Computed values

With DFT (r2SCAN), we obtain for NbInO4 (Cmmm, No. 65) a bulk modulus of 194 GPa. Measurements on NbInO4 (P2/c) find a bulk modulus of 179 GPa (powder, synchrotron X-ray diffraction under pressure).
Calculations on CuY3GeS7 (P63, No. 173) with r2SCAN shifted to the HSE06 gap yield a static index of refraction (electronic only) of 2.59, an electronic part of the relative permittivity (εel) of 6.70, a RI at 589 nm of 2.75, a Δn(λ → ∞) of 0.049, a Δn at 589 nm of 0.070 and a νd of 13.
With r2SCAN+rVV10, we obtain for C8H11BF4N6O2 (P-1, No. 2) an atomic volume of 8.9 Å³/atom.
With DFT (r2SCAN), we obtain for Ni2TaP (Pnma, No. 62) an interband imaginary permittivity ε″ at 0.5 eV of 48, an interband imaginary permittivity ε″ at 0.75 eV of 50, an interband imaginary permittivity ε″ at 1 eV of 47, an interband imaginary permittivity ε″ at 1.25 eV of 33, an interband imaginary permittivity ε″ at 1.5 eV of 26 and an interband imaginary permittivity ε″ at 2 eV of 25.
With DFT (r2SCAN), we obtain for Gd3Bi5O12 (I-43m) an avg. Bader charge (Gd) of 2.22 e, an avg. Bader charge (Bi) of 1.78 e and an avg. Bader charge (O) of -1.29 e.
Calculations on Pt2IrRh (I-4m2, No. 119) with DFT (r2SCAN) yield an avg. Bader vol. (Rh) of 13.1 Å3, an avg. Bader vol. (Ir) of 15.0 Å3 and an avg. Bader vol. (Pt) of 15.1 Å3.
With DFT (r2SCAN), we obtain for Ho4Ni2InGe4 (C2/m) an elastic tensor component C46 of 6.1 GPa.
Calculations on KGaPaBr6 (P-31c) with hybrid DFT (HSE06) yield a computed energy band gap of 3.39 eV.
With r2SCAN+rVV10, we obtain for Cs3GaS3 (C2/m) an electron DOS mass mde of 0.37 m₀, a CB effective density of states at room temperature of 5.6e+18 per cm³, an energy separation to the next conduction band of 0.49 eV, a hole effective mass mh* of 7.5 m₀, a hole DOS effective mass of 5.9 m₀ and a valence band effective density of states Nv at room temperature of 3.6e+20 per cm³.
With r2SCAN+U+rVV10, we obtain for MnCoTlCl6 (P1, No. 1) a main component Vzz of the EFG tensor at Mn of -3.10 ×10²¹ V/m², an electric field gradient asymmetry η at the manganese nucleus of 0.28, a Mn quadrupolar coupling constant CQ (absolute value) of 24.7 MHz and a highest nuclear quadrupole resonance frequency of manganese of 7.30 MHz.
Calculations on CuSrS2 (P4/nmm, No. 129) with DFT (r2SCAN) yield a Cu 3d electron count per atom (filled states) of 9.6, an occupied Cu 3d band center relative to the Fermi level of -2.81 eV, a S 3p electron count per atom (filled states) of 5.1 and an occupied S 3p band center relative to the Fermi level of -2.82 eV.
With r2SCAN+rVV10, we obtain for U2AgTl3S6 (C2/m, No. 12) an avg. Bader charge (Tl) of 0.60 e, an avg. Bader charge (Ag) of 0.49 e, an avg. Bader charge (U) of 2.07 e and an avg. Bader charge (S) of -1.07 e.
Calculations on Ag3PS4 (P-43n, No. 218) with r2SCAN shifted to the HSE06 gap yield a static index of refraction (electronic only) of 2.54, an electronic part of the relative permittivity (εel) of 6.45, a RI at 589 nm of 2.72, an E_onset (direct absorption, α = 1/μm) of 2.84 eV, a computed absorption onset relative to the band gap of 0.96 eV and an E_onset (direct absorption, α = 10/μm) of 3.38 eV.
With r2SCAN+U, we obtain for Ni2FeO5B ludwigite a Ni 3d electron count per atom (filled states) of 8.2, a mean energy of the filled nickel 3d states measured from the valence band edge of -2.93 eV, a Fe 3d electron count per atom (filled states) of 5.6, a mean energy of the filled iron 3d states measured from the valence band edge of -6.16 eV, a B 2p electron count per atom (filled states) of 1.0 and a mean energy of the filled boron 2p states measured from the valence band edge of -5.79 eV.
With DFT (r2SCAN), we obtain for AlSc3 (Immm, No. 71) a density of states at the Fermi energy of 0.85 per eV per atom.
With DFT (r2SCAN), we obtain for Pd2TbGe (Pnma, No. 62) an absorptive part ε2 of the interband dielectric function averaged from 800 to 2500 nm of 31.
Calculations on Ti4MnNiZnMgO12 (P1, No. 1) with r2SCAN+U yield a Ti 3d electron count per atom (filled states) of 1.9, a mean energy of the filled titanium 3d states measured from the valence band edge of -4.14 eV, an O 2p electron count per atom (filled states) of 5.1 and a mean energy of the filled oxygen 2p states measured from the valence band edge of -3.54 eV.
Calculations on Mg2SiO4 (I-42d, No. 122) with DFT (r2SCAN) yield an electron effective mass m* of 0.42 m₀.
With DFT (r2SCAN), we obtain for Fe8TaSc3 (R3m, No. 160) a distance between nearest iron atoms of 2.45 Å, a first-neighbor distance r(Sc–Fe) of 2.87 Å and a first-neighbor distance r(Ta–Fe) of 2.87 Å.
With r2SCAN shifted to the HSE06 gap, we obtain for Li2CdCl4 (Imma) an E_onset (direct absorption, α = 1/μm) of 5.51 eV, a computed absorption onset relative to the band gap of 0.36 eV, an E_onset (direct absorption, α = 10/μm) of 6.38 eV, an α at 589 nm (direct transitions only) of 0.00 per μm and an ideal solar cell efficiency η (thickness L = 0.5 μm, direct absorption) of 0.0 %.
Calculations on Pt3Ni4Ti (I4/mmm, No. 139) with DFT (r2SCAN) yield a magnetic moment at the Ti site of -0.14 μ_B and a magnetic moment at the Ni site of 0.22 μ_B.
With DFT (r2SCAN), we obtain for RuV2C (R-3m, No. 166) an atomic volume of 11.3 Å³/atom.
With DFT (r2SCAN), we obtain for Mn5MoV4 (P4/mmm, No. 123) an atomic volume of 13.4 Å³/atom.
With DFT (r2SCAN), we obtain for Al4Pt3La2Ge (P-4m2, No. 115) a main component Vzz of the EFG tensor at La of 6.83 ×10²¹ V/m², an electric field gradient asymmetry η at the lanthanum nucleus of 0.99, a La quadrupolar coupling constant CQ (absolute value) of 34.0 MHz, a highest nuclear quadrupole resonance frequency of lanthanum of 6.52 MHz, a main component Vzz of the EFG tensor at Ge of -14.7 ×10²¹ V/m² and an electric field gradient asymmetry η at the germanium nucleus of 0.00.